Simulation summary

K3NaCr2O8 (P-3m1), -3% uniaxial strain along [0001]; LDA; average volume per atom: 14 A^3/atom [measured: unstrained K3NaCr2O8 (P-3m1): volume = 15.96 Å³/atom (diffraction)]
NbRu₂Co (P4/mmm); rSCAN; average volume per atom: 14 A^3/atom
wurtzite AlSb, +2.4% isotropic strain within the (0001) plane; PBEsol; average volume per atom: 30 A^3/atom [measured: unstrained AlSb (F-43m): volume = 28.86 Å³/atom (diffraction)]
spinel Hf₃N₄; PBEsol; average volume per atom: 13 A^3/atom [measured: Hf3N4 (I-43d): volume = 10.75 Å³/atom (diffraction)]
AsNbO₄ (Cmmm); PBEsol; average volume per atom: 12 A^3/atom
Ga₂Al₂NAs₃ (P-4m2); PET-OMAD-S (machine-learned potential); average volume per atom: 19 A^3/atom
GeSi2O6 (C2), +1.5% biaxial strain in the (010) plane; PET-OMat-S+D3(BJ) (machine-learned potential); average volume per atom: 13 A^3/atom
Sr2CrReO6 (Fm-3m), +1.2% biaxial strain in the (110) plane; SevenNet-0 (machine-learned potential); average volume per atom: 13 A^3/atom
Li₂AgNbO₄ (P-6m2); PBEsol; average volume per atom: 13 A^3/atom
Sc₃In₂N₅ (Immm); r2SCAN; average volume per atom: 12 A^3/atom
TlPbClI₂ (P4/mmm), P = 1.5 GPa; PET-MAD-S 1.6 (machine-learned potential); average volume per atom: 41 A^3/atom
Re (P6₃/mmc), +3% axial strain in the [0001] direction; PBE; average volume per atom: 15 A^3/atom
Nb₄AlC₃ MAX phase; PBE; average volume per atom: 13 A^3/atom
MoSSe (P-6m2), P = 1 GPa; GFN1-xTB (tight binding) (remark: doubtful: it relaxed to a cell whose proportions differ from the given one's by over 8%); average volume per atom: 19 A^3/atom
Ba₂TiZrO₆ (P4/mmm), P = 12 GPa; CHGNet 0.3.0 (machine-learned potential); average volume per atom: 13 A^3/atom
GaAl3N4 (Pm), -3% uniaxial strain along [100]; PBE; average volume per atom: 11 A^3/atom
K₂TaSbO₆ (P4/mmm), P = 10 GPa; SevenNet-0 (machine-learned potential); average volume per atom: 12 A^3/atom
NiAs2 (C2/c); LDA; average volume per atom: 17 A^3/atom [measured: NiAs2 (Pnnm): volume = 16.29 Å³/atom (diffraction)]
Cd3HgS2Se2 (Pmm2), -0.75% biaxial strain in the (100) plane; MACE-MPA-0 (machine-learned potential); average volume per atom: 28 A^3/atom
GaAl₂As₃ (P3m1); WC; average volume per atom: 23 A^3/atom
MoCo2 (Fd-3m), +1.5% uniaxial strain along [001]; EAM (force field); average volume per atom: 13 A^3/atom
Ga₃AlSb₃As (Amm2); CHGNet 0.3.0 (machine-learned potential); average volume per atom: 28 A^3/atom
SrZnOsO4 (I4mm); r2SCAN; average volume per atom: 13 A^3/atom
Zn₆WTeN₈ (Pm); SevenNet-l3i5 (machine-learned potential); average volume per atom: 13 A^3/atom
SnWO5 (Pmn21); PBE; average volume per atom: 14 A^3/atom
Mo₂Co (Fm-3m); EAM (force field); average volume per atom: 17 A^3/atom
Au2PdIn3Sn6 (Cm); PBEsol; average volume per atom: 25 A^3/atom
HfZr₃Si₈ (Amm2); r2SCAN; average volume per atom: 17 A^3/atom
SnSiO₄ (Cmmm), +1.6% isotropic strain within the (001) plane; PBEsol; average volume per atom: 10 A^3/atom
TaZrN₂ (P3m1), P = 4.5 GPa; optB88-vdW; average volume per atom: 14 A^3/atom
InSbSe2Te (R3m), -2% biaxial strain in the (0001) plane; PBEsol+D3(BJ); average volume per atom: 25 A^3/atom
PdNiGe2 (Pmn21); MACE-MPA-0 (machine-learned potential); average volume per atom: 15 A^3/atom